DFT (PBEsol) run on BaLaMn₂S₅ [P4/mmm] finished: volume per atom = 21.4 A^3/atom
DFT (PBEsol) run on Co₄PdMn [Cm] (remark: doubtful) finished: volume per atom = 11.1 A^3/atom
vdW-DF3-opt1 run on MgTe [R3m] finished: volume per atom = 33.4 A^3/atom [experiment: MgTe (P63mc): volume 33.00 Å³/atom (diffraction)]
r2SCAN+D3(BJ) run on Zr3S3Se2Te [P3m1] finished: volume per atom = 24.9 A^3/atom
DFT-LDA run on SrAg₃ [Pmmn] finished: volume per atom = 22.0 A^3/atom
r2SCAN meta-GGA run on WMo₂CrC₄ [Pmm2], Pmm2-type order, 44% pairs of dissimilar atoms finished: volume per atom = 9.9 A^3/atom
r2SCAN meta-GGA run on Ti2InAl [P4/mmm], +0.8% biaxial strain in the (100) plane finished: volume per atom = 17.7 A^3/atom
DFT (PBEsol) run on antifluorite Rb₂O, pressure: 2 GPa finished: volume per atom = 23.4 A^3/atom [experiment: Rb2O (Fm-3m) at ambient pressure: volume 25.52 Å³/atom (diffraction)]
HSE06 hybrid DFT run on WCr₂PtC [P4/mmm] finished: volume per atom = 12.9 A^3/atom
DFT (PBEsol) run on SrCa₄Ag₅ [P4/mmm], (001) in-plane biaxial strain of -1% finished: volume per atom = 24.7 A^3/atom
r2SCAN meta-GGA run on In₄Al₃P₆Sb [R3m] finished: volume per atom = 24.6 A^3/atom
r2SCAN meta-GGA run on ZrCr₃Al₂C₂ [P3m1] finished: volume per atom = 12.4 A^3/atom